Calculated properties

compound & symmetry & expt. & theory & remark & result \\
\hline
tetragonal LiAlSnSe$_{4}$ & I$\bar{4}$ & - & r²SCAN & - & mean atomic volume 26.8 Å^3/atom \\
cubic BaIrP & P2$_{1}$3 & - & r²SCAN & - & current spin polarisation (positive for majority spin) 0.0 %; minimum plasma energy ħω_p over all directions 2.41 eV; maximum plasma frequency over all directions 2.41 eV; ρ$_{0λ}$ 37.8 10⁻¹⁶ Ω m²; ρλ along the best axis 37.8 10⁻¹⁶ Ω m²; resistivity–mean free path product along the least favorable axis 37.8 10⁻¹⁶ Ω m² \\
monoclinic ThOBr$_{2}$ & P2$_{1}$/m & - & HSE06 & - & computed band-gap energy 5.11 eV \\
NaLiTa2N4 & R-3m & - & r²SCAN & - & net magnetization 0.00 μB per atom \\
Ca3InH & Pm-3m & - & r²SCAN & - & density ρ 3.18 g/cm3; N(E$_{F}$) 0.47 per eV per atom \\
SrCaN & R3m & - & r²SCAN+rVV10 & - & net magnetization 0.00 μB per atom \\
triclinic BaBeAlI$_{7}$ & P1 & - & r²SCAN+rVV10 & without LO-TO splitting & ω$_{max}$(Γ) 477 cm^-1 \\
hexagonal YPO$_{4}$ & P6$_{2}$22 & YPO4 (I41/amd): volume = 11.94 Å³/atom (diffraction) & r²SCAN & - & mean atomic volume 14.2 Å^3/atom \\
tetragonal Tl$_{4}$SnS$_{3}$ & I4cm & - & r²SCAN & - & formation energy from the elements -0.40 eV per atom \\
tetragonal Th$_{4}$ReAu & I422 & - & r²SCAN & - & net magnetization 0.00 μB per atom \\
BiCdAsBr2 & P3m1 & - & r²SCAN+D4 & - & net magnetization 0.00 μB per atom \\
Bi2ThO3S2 & P4/nmm & - & HSE06 & - & computed smallest direct band-gap energy E$_{g}$,dir 1.30 eV \\